DFT results

| crystal | symmetry | case | theory | result | measured |
|---|---|---|---|---|---|
| La2CuSbSe4S | Pnma | - | r²SCAN+rVV10, harmonic | frequency of the lowest-lying optic mode at the Brillouin-zone centre (r²SCAN, imaginary taken as negative) 20 cm^-1; r2SCAN maximum zone-center phonon frequency without the nonanalytic correction 319 cm^-1; lowest cell-doubling phonon frequency (r2SCAN, negative if imaginary) 19 cm^-1; r²SCAN minimum phonon frequency (negative if imaginary, otherwise set to 0) 0 cm^-1; highest lattice vibrational frequency from the r2SCAN meta-GGA 320 cm^-1; first moment of the normalized r2SCAN phonon density of states 125 cm^-1 | - |
| Sc3TiCo4 | Im-3m | - | r²SCAN, harmonic | frequency of the lowest-lying optic mode at the Brillouin-zone centre (r²SCAN, imaginary taken as negative) 119 cm^-1; r2SCAN maximum zone-center phonon frequency without the nonanalytic correction 296 cm^-1; lowest cell-doubling phonon frequency (r2SCAN, negative if imaginary) 107 cm^-1; r²SCAN minimum phonon frequency (negative if imaginary, otherwise set to 0) 0 cm^-1; highest lattice vibrational frequency from the r2SCAN meta-GGA 315 cm^-1; first moment of the normalized r2SCAN phonon density of states 197 cm^-1 | - |
| Ta2WMo3 | P4mm | - | r²SCAN, harmonic | frequency of the lowest-lying optic mode at the Brillouin-zone centre (r²SCAN, imaginary taken as negative) 87 cm^-1; r2SCAN maximum zone-center phonon frequency without the nonanalytic correction 276 cm^-1; lowest cell-doubling phonon frequency (r2SCAN, negative if imaginary) 44 cm^-1; r²SCAN minimum phonon frequency (negative if imaginary, otherwise set to 0) 0 cm^-1; highest lattice vibrational frequency from the r2SCAN meta-GGA 276 cm^-1; first moment of the normalized r2SCAN phonon density of states 182 cm^-1 | - |
| Ta2Ru4ZnSn | P4/mmm | element: Sn | r²SCAN, harmonic | frequency of the lowest-lying optic mode at the Brillouin-zone centre (r²SCAN, imaginary taken as negative) 119 cm^-1; r2SCAN maximum zone-center phonon frequency without the nonanalytic correction 240 cm^-1; lowest cell-doubling phonon frequency (r2SCAN, negative if imaginary) 82 cm^-1; r²SCAN minimum phonon frequency (negative if imaginary, otherwise set to 0) 0 cm^-1; highest lattice vibrational frequency from the r2SCAN meta-GGA 270 cm^-1; first moment of the normalized r2SCAN phonon density of states 175 cm^-1 | - |
| In4Te5 | P-3m1 | - | r²SCAN+rVV10, harmonic | frequency of the lowest-lying optic mode at the Brillouin-zone centre (r²SCAN, imaginary taken as negative) 22 cm^-1; r2SCAN maximum zone-center phonon frequency without the nonanalytic correction 157 cm^-1; lowest cell-doubling phonon frequency (r2SCAN, negative if imaginary) 9 cm^-1; r²SCAN minimum phonon frequency (negative if imaginary, otherwise set to 0) 0 cm^-1; highest lattice vibrational frequency from the r2SCAN meta-GGA 157 cm^-1; first moment of the normalized r2SCAN phonon density of states 92 cm^-1 | - |
| cotunnite hafnium oxide | Pnma | - | r²SCAN, harmonic | frequency of the lowest-lying optic mode at the Brillouin-zone centre (r²SCAN, imaginary taken as negative) 83 cm^-1; r2SCAN maximum zone-center phonon frequency without the nonanalytic correction 706 cm^-1; lowest cell-doubling phonon frequency (r2SCAN, negative if imaginary) 55 cm^-1; r²SCAN minimum phonon frequency (negative if imaginary, otherwise set to 0) 0 cm^-1; highest lattice vibrational frequency from the r2SCAN meta-GGA 708 cm^-1; first moment of the normalized r2SCAN phonon density of states 376 cm^-1 | HfO2 (monoclinic, P21/c): highest zone-centre phonon 774 cm⁻¹ (highest Raman-active mode, Raman spectroscopy) |
| La3Lu5Pd4 | P4/mmm | element: La | r²SCAN, harmonic | frequency of the lowest-lying optic mode at the Brillouin-zone centre (r²SCAN, imaginary taken as negative) 23 cm^-1; r2SCAN maximum zone-center phonon frequency without the nonanalytic correction 140 cm^-1; lowest cell-doubling phonon frequency (r2SCAN, negative if imaginary) -7 cm^-1; highest lattice vibrational frequency from the r2SCAN meta-GGA 140 cm^-1 | - |
| ErIrBe4 | F-43m | element: Ir | r²SCAN, harmonic | frequency of the lowest-lying optic mode at the Brillouin-zone centre (r²SCAN, imaginary taken as negative) 138 cm^-1; r2SCAN maximum zone-center phonon frequency without the nonanalytic correction 613 cm^-1; lowest cell-doubling phonon frequency (r2SCAN, negative if imaginary) 58 cm^-1; r²SCAN minimum phonon frequency (negative if imaginary, otherwise set to 0) 0 cm^-1; highest lattice vibrational frequency from the r2SCAN meta-GGA 613 cm^-1; first moment of the normalized r2SCAN phonon density of states 352 cm^-1 | - |
| MnP-type iridium monosilicide | - | - | r²SCAN, harmonic | frequency of the lowest-lying optic mode at the Brillouin-zone centre (r²SCAN, imaginary taken as negative) 86 cm^-1; r2SCAN maximum zone-center phonon frequency without the nonanalytic correction 435 cm^-1; lowest cell-doubling phonon frequency (r2SCAN, negative if imaginary) 43 cm^-1; r²SCAN minimum phonon frequency (negative if imaginary, otherwise set to 0) 0 cm^-1; highest lattice vibrational frequency from the r2SCAN meta-GGA 454 cm^-1; first moment of the normalized r2SCAN phonon density of states 237 cm^-1 | - |
| Li2Ge2(AsO6)(AsO4) | R3 | - | r²SCAN, harmonic | frequency of the lowest-lying optic mode at the Brillouin-zone centre (r²SCAN, imaginary taken as negative) 107 cm^-1; r2SCAN maximum zone-center phonon frequency without the nonanalytic correction 1043 cm^-1; lowest cell-doubling phonon frequency (r2SCAN, negative if imaginary) 15 cm^-1; r²SCAN minimum phonon frequency (negative if imaginary, otherwise set to 0) 0 cm^-1; highest lattice vibrational frequency from the r2SCAN meta-GGA 1070 cm^-1; first moment of the normalized r2SCAN phonon density of states 438 cm^-1 | - |
| Be7SiN6 | Pmm2 | - | r²SCAN, harmonic | frequency of the lowest-lying optic mode at the Brillouin-zone centre (r²SCAN, imaginary taken as negative) 249 cm^-1; r2SCAN maximum zone-center phonon frequency without the nonanalytic correction 1049 cm^-1; lowest cell-doubling phonon frequency (r2SCAN, negative if imaginary) 129 cm^-1; r²SCAN minimum phonon frequency (negative if imaginary, otherwise set to 0) 0 cm^-1; highest lattice vibrational frequency from the r2SCAN meta-GGA 1085 cm^-1; first moment of the normalized r2SCAN phonon density of states 632 cm^-1 | - |
| Hf2AlC MAX phase | P63/mmc | element: Al | r²SCAN, harmonic | frequency of the lowest-lying optic mode at the Brillouin-zone centre (r²SCAN, imaginary taken as negative) 54 cm^-1; r2SCAN maximum zone-center phonon frequency without the nonanalytic correction 600 cm^-1; lowest cell-doubling phonon frequency (r2SCAN, negative if imaginary) 37 cm^-1; r²SCAN minimum phonon frequency (negative if imaginary, otherwise set to 0) 0 cm^-1; highest lattice vibrational frequency from the r2SCAN meta-GGA 640 cm^-1; first moment of the normalized r2SCAN phonon density of states 272 cm^-1 | - |
| silver chloride | P63/mmc | - | r²SCAN, harmonic | frequency of the lowest-lying optic mode at the Brillouin-zone centre (r²SCAN, imaginary taken as negative) 52 cm^-1; r2SCAN maximum zone-center phonon frequency without the nonanalytic correction 191 cm^-1; lowest cell-doubling phonon frequency (r2SCAN, negative if imaginary) 28 cm^-1; r²SCAN minimum phonon frequency (negative if imaginary, otherwise set to 0) 0 cm^-1; highest lattice vibrational frequency from the r2SCAN meta-GGA 198 cm^-1; first moment of the normalized r2SCAN phonon density of states 98 cm^-1 | AgCl (Fm-3m): highest zone-centre phonon 105 cm⁻¹ (290 K, far-infrared reflection) |
| Ba3Bi4O12 | Im-3m | - | r²SCAN, harmonic | frequency of the lowest-lying optic mode at the Brillouin-zone centre (r²SCAN, imaginary taken as negative) 40 cm^-1; r2SCAN maximum zone-center phonon frequency without the nonanalytic correction 526 cm^-1; lowest cell-doubling phonon frequency (r2SCAN, negative if imaginary) 40 cm^-1; r²SCAN minimum phonon frequency (negative if imaginary, otherwise set to 0) 0 cm^-1; highest lattice vibrational frequency from the r2SCAN meta-GGA 529 cm^-1; first moment of the normalized r2SCAN phonon density of states 240 cm^-1 | - |